DFT results

tetragonal InTe in I4/mcm | LAK (remark: doubtful: it includes the strain energy of another functional's geometry) | formation enthalpy -0.40 eV atom⁻¹; vs observed: formation enthalpy -17.2 kcal/mol (298 K)
Ti3SO5 in P31m | PBEsol+DMFT | largest long-lived d-shell local moment in the paramagnetic state 0.000 μ_B | instantaneous d-shell moment (maximum over sites) 1.214 μ_B
BiSbIn2S6 in Pm | PET-OMat-S (machine-learned potential) | V/N 26.0 Å^3/atom
ScZr2MgN in P4/mmm, +2.4% biaxial strain parallel to (001), zero out-of-plane strain | DFT (PBEsol) | lowest optical-branch frequency at the BZ center (negative for an imaginary mode) 172.9 cm^-1
Si2S3O in C2 | MACE-MPA-0+D3(BJ) (machine-learned potential) | V/N 20.1 Å^3/atom
CdHg2ZnTe3S in Pm | hybrid DFT (HSE06) | calculated band gap Eg 0.38 eV
Cu2PbGe3As6 in P1 | DFT (r2SCAN) | theoretical density 5.962 g/cm³ | average nearest-neighbour interatomic distance 2.409 Å | lattice constant a 6.958 Å | b-axis length 6.972 Å | unit cell dimension c 6.998 Å | average distance d_avg from Ge to the 4 nearest atoms 2.478 Å
NaLi2Se2S7 in Imm2 | r²SCAN+D3(BJ)-ATM | V/N 21.1 Å^3/atom
SrTiSb in I4/mmm | DFT-LDA | calculated band gap Eg 0.00 eV
RbCrS2 in R3m, (10-10)-plane biaxial strain: +1% | PBEsol0 | net magnetization 0.75 μ_B/atom
VGaF3 in Pm-3m | TPSSh | largest atomic spin magnetic moment 2.650 μ_B
CaS in P6_3/mmc, under uniaxial strain of +0.5% in the [11-20] direction | DFT (PBEsol) | energy relative to the unstrained structure 0.153 meV atom⁻¹ | uniaxial stress (tension positive) 0.444 GPa
RhPtO2 in R-3m | DFT (r2SCAN) | V/N 11.9 Å^3/atom
MgNb2Rh3 in P4/mmm | DFT (PBEsol) (remark: without LO-TO splitting) | highest Γ-point phonon frequency 297 cm^-1
wurtzite ZnTe in P63mc, -1.2% biaxial strain in the (10-10) plane | DFT (r2SCAN) (remark: without LO-TO splitting) | highest Γ-point phonon frequency 184 cm^-1; vs observed: unstrained ZnTe (zinc blende, F-43m): highest zone-centre phonon 177 cm⁻¹ (single crystal, 300 K, off-resonance Raman)
Sc6BCSn2 in Fm-3m | LAK | calculated band gap Eg 0.00 eV
CuIn2PSe2 in I-4m2, at 8 GPa | BLYP+SOC | lowest optical-branch frequency at the BZ center (negative for an imaginary mode) 40.19 cm^-1
K2SnGeTe4 in Fmm2 | MACE-MPA-0 (machine-learned potential) (remark: without LO-TO splitting) | highest Γ-point phonon frequency 176 cm^-1
SrCa2As2 in P-3m1, (0001)-plane biaxial strain: +2.4% | optB88-vdW | energy relative to the unstrained structure 7.293 meV atom⁻¹ | mean biaxial stress (tension positive) 1.530 GPa
RhCu2Al in P4/mmm | BLYP | V/N 13.5 Å^3/atom
Pt3Au2 in P-3m1, (11-20)-plane biaxial strain: +1% | hybrid DFT (HSE06) | electronic density of states near the Fermi level (within about 0.2 eV) 0.644 states/eV per atom | energy relative to the unstrained structure 2.743 meV atom⁻¹ | mean biaxial stress (tension positive) 2.919 GPa
NiS in Fm-3m | DFT (r2SCAN) | electronic density of states near the Fermi level (within about 0.4 eV) 0.651 states/eV per atom | highest Γ-point phonon frequency of the simulation cell 298.0 cm^-1
In2AlSb3 in Cm | PET-OMAD-S (machine-learned potential) (remark: without LO-TO splitting) | highest Γ-point phonon frequency 227 cm^-1
Rb2PdBr4 in I4/mmm | DFT (PBEsol) (remark: without LO-TO splitting) | highest Γ-point phonon frequency 255 cm^-1
Cd4S2SeTe in Amm2 | r²SCAN+SOC | hole eff. mass (directional harmonic avg.) 0.256 mₑ
B20 RuGe in P2_13 | hybrid DFT (HSE06) (remark: without LO-TO splitting) | highest Γ-point phonon frequency 308 cm^-1
Sn2PbO6 in Cm | DFT (PBEsol) | bulk modulus B0 110 GPa
SnSiP2 in Cm | rVV10 (remark: doubtful: it relaxed to a cell whose proportions differ from the given one's by over 8%) | V/N 24.2 Å^3/atom
Mn2Ge in P6_3/mmc, (0001)-plane biaxial strain: +0.5% | hybrid DFT (HSE06) | calculated band gap Eg 0.00 eV
ZnO in P3m1 | rigid-ion Morse (force field) (remark: without LO-TO splitting) | highest Γ-point phonon frequency 672 cm^-1; vs observed: ZnO (P63mc): highest zone-centre phonon 552 cm⁻¹ (the silent B1 mode, at 10 K, by inelastic neutron scattering, on a single crystal)
Cs2RbMg3H9 in R-3m | DFT-LDA (remark: doubtful: it includes the strain energy of another functional's geometry) | formation enthalpy -0.47 eV atom⁻¹
Sn5Si7 in Cm, at 3 GPa | DFT (r2SCAN) (remark: without LO-TO splitting) | highest Γ-point phonon frequency 503 cm^-1